Computed values

[rMS-RPBEl] PtGe2 (Fm-3m): electronic density of states near the Fermi level (within about 0.2 eV) = 0.395 states/eV per atom, mean Fermi speed = 7.774 10⁵ m/s
[DFT (PBEsol)] PtTiCuAl3 (Pmm2): electronic density of states near the Fermi level (within about 0.2 eV) = 0.504 states/eV per atom, Voigt–Reuss–Hill shear modulus = 50.83 GPa, Young's modulus (Voigt–Reuss–Hill average) = 133.9 GPa, direction-averaged ωp = 3.512 eV, direction-averaged ρλ = 16.97 10⁻¹⁶ Ω m², VRH Poisson's ratio = 0.317
[DFT (r2SCAN)] WFe4 (I4/mmm): electronic density of states near the Fermi level (within about 0.2 eV) = 0.638 states/eV per atom, spin polarization near EF = 10.83 %, maximum local spin moment = 2.780 μ_B
[hybrid DFT (HSE06)] ZrRhPtAu (Pmmm): electronic density of states near the Fermi level (within about 0.2 eV) = 0.083 states/eV per atom, Voigt–Reuss–Hill shear modulus = 104.1 GPa, Young's modulus (Voigt–Reuss–Hill average) = 269.4 GPa, VRH Poisson's ratio = 0.293, polycrystalline P-wave velocity = 4.872 km s⁻¹, polycrystalline transverse sound velocity = 2.635 km s⁻¹
[DFT (PBEsol)] TiTaRu2 (Cmcm) (remark: doubtful: the average over energy may be far from the value at the Fermi level itself, and can even change the other way): electronic density of states near the Fermi level (within about 0.2 eV) = 1.003 states/eV per atom
[HISS] Ca3Zn2Ga (P4/mmm), (100) biaxial strain, ε∥ = +1%, ε⊥ = 0: electronic density of states near the Fermi level (within about 0.2 eV) = 0.476 states/eV per atom
[BEEF-vdW] ordered AlP0.5Sb0.5 (R-3m): electronic density of states near the Fermi level (within about 0.2 eV) = 0.376 states/eV per atom
[MS-PBEl] MgGa (Pm-3m): electronic density of states near the Fermi level (within about 0.2 eV) = 0.345 states/eV per atom, mean Fermi speed = 15.00 10⁵ m/s
[DFT (PBEsol)] GaAlNAs (P3m1): electronic density of states near the Fermi level (within about 0.2 eV) = 0.081 states/eV per atom
[DFT (r2SCAN)] ZrNi5 (Cmmm), +1.6% uniaxial strain along [010]: electronic density of states near the Fermi level (within about 0.2 eV) = 1.003 states/eV per atom, E_strained − E_unstrained = 1.336 meV/atom, σ_uniaxial (tensile > 0) = 1.985 GPa
[rSCAN] Ni2PdSn (Cmcm), lattice fixed to that of Ni2AuSn: electronic density of states near the Fermi level (within about 0.2 eV) = 0.630 states/eV per atom
[r²SCAN-L] PtSi (Cmcm): electronic density of states near the Fermi level (within about 0.2 eV) = 0.317 states/eV per atom, mean Fermi speed = 5.339 10⁵ m/s
[WC] Nb5Fe (Cmmm): electronic density of states near the Fermi level (within about 0.2 eV) = 0.778 states/eV per atom
[PBEsol+SOC] MgZrRu4 (F-43m), on the lattice of MgZrFe4: electronic density of states near the Fermi level (within about 0.2 eV) = 0.953 states/eV per atom
[MVS] Ti3Se3S2Te (P1): electronic density of states near the Fermi level (within about 0.2 eV) = 0.181 states/eV per atom
[hybrid DFT (HSE06)] FeB (Cmcm), +4.5% shear, axes [100] and [001] (remark: doubtful: the cells may be in different spin or electronic states, so their differences needn't come from the stated change): electronic density of states near the Fermi level (within about 0.2 eV) = 0.255 states/eV per atom, spin polarization near EF = -22.82 %, maximum local spin moment = 2.950 μ_B, E_strained − E_unstrained = 6.562 meV/atom, shear stress component = 7.240 GPa; vs measured: unstrained FeB (Pnma): ordered moment 1.1 μB (for Fe, 4 K, magnetisation)